Calculated properties

Hf-Nb compound HfNb3 in P-6m2 by LDA => volume 18.3 Å³/atom
Sr2MnS4 in I4/mmm, +3.6% biaxial strain in the (001) plane by WC => net magnetic moment 0.49 μB/atom
V2TiC3 (vanadium titanium carbide) in P-3m1 by PET-MAD-S 1.6 (machine-learned potential) (remark: without LO-TO splitting) => highest zone-center phonon frequency 696 cm-1
CdHg2ZnS4 (cadmium mercury zinc sulfide) in Cm by PBEsol0 => calculated smallest direct gap 1.869 eV
theta-TaN in P-6m2 by r2SCAN => density of states at the Fermi level 0.026 states/eV per atom
KAlMo2O8 in P-3m1 by PET-OMat-S (machine-learned potential) => volume 16.6 Å³/atom
Sc5InN6 (scandium indium nitride) in Cmmm by MACE-MPA-0 (machine-learned potential) => formation energy -1.58 eV/atom
BaSrFeBiO6 in F-43m by SevenNet-0 (machine-learned potential) (remark: not the ground state) => volume 14.4 Å³/atom
HfZr3Se8 (hafnium zirconium selenide) in P-3m1, (0001) in-plane biaxial strain of +1.5% by PBE+D3(BJ) => lattice constant a 7.581 Å, lattice constant c 6.009 Å, density 6.019 g/cm³, mean distance to the nearest neighbour 2.685 Å, shortest distance from Hf to its first shell of neighbours 2.678 Å, longest distance from Hf to its first shell of neighbours 2.678 Å
Ti6GaSb in P-6m2 by PBE => volume 17.1 Å³/atom
LuGaO3 (lutetium gallium oxide) in P3m1, (0001) in-plane biaxial strain of -2.4% by MACE-MPA-0+D3(BJ) (machine-learned potential) => volume 12.0 Å³/atom
In3GaN4 (indium gallium nitride) in Pm, applied [010]–[100] shear of +2.4% by PBEsol => lowest optical phonon at the zone centre (negative if imaginary) 84.11 cm⁻¹
TiMo3N4 (titanium molybdenum nitride) in P2/m, at the lattice parameters of HfMo3N4 by BLYP => density of states within about 0.2 eV of the Fermi level 0.524 states/eV per atom
CdZnSSe in P3m1, (0001) in-plane biaxial strain of -2.25% by Stillinger-Weber (force field) (remark: without LO-TO splitting) => highest zone-center phonon frequency 439 cm-1
TiSSe in P-3m1, +2% uniaxial strain along [1-100], other dimensions held by PBE+D3(BJ) => mean distance to the nearest neighbour 2.479 Å, shortest distance from Ti to its first shell of neighbours 2.426 Å, longest distance from Ti to its first shell of neighbours 2.545 Å
pyrochlore La2Ti2O7 in Fd-3m by PBEsol => lattice constant a 10.37 Å, density 5.792 g/cm³, mean distance to the nearest neighbour 2.054 Å, shortest distance from Ti to its first shell of neighbours 1.982 Å, longest distance from Ti to its first shell of neighbours 1.982 Å; vs lab value: La2Ti2O7 (P21): density = 5.6 g/cm³
MoReTe4 (molybdenum rhenium telluride) in P-6m2 by PBE (remark: doubtful: it includes the strain energy of another functional's geometry) => formation energy 0.03 eV/atom
SnSTe, freestanding sheet, at the lattice parameters of MoSTe by PBE => density of states within about 0.2 eV of the Fermi level 0.897 states/eV per atom
TiMo6 in Fmmm, -2.4% biaxial strain in the (010) plane, other dimensions held by PBEsol (remark: doubtful) => energy relative to the unstrained cell 34.55 meV/atom
LaHfNO2 in I212121 by LAK => mean electron effective mass 0.68 m_e
Ti2O3 (titanium oxide) in R3m by RPBE => density of states within about 0.2 eV of the Fermi level 0.630 states/eV per atom, spin polarisation near the Fermi level 22.60 %, largest spin moment on one atom 0.728 μB
SnGe4C in P3m1 by PET-OMat-S (machine-learned potential) => shear modulus (Hill average) 26.94 GPa, Young's modulus (Hill average) 70.20 GPa, elastic constant C11 86.44 GPa, elastic constant C12 42.14 GPa, elastic constant C13 39.24 GPa, elastic constant C33 125.5 GPa
ScNbO4 (scandium niobium oxide) in Cmmm, applied [001]–[100] shear of +6.75% by HSE06 => calculated band gap 3.43 eV; vs lab value: ScNbO4 (P2/c): optical gap = 4.8 eV (from a fit with excitons, not a Tauc plot, at room temperature, by diffuse reflectance, on a powder)
Ge4S3Se in C2/m by r2SCAN => formation energy -0.14 eV/atom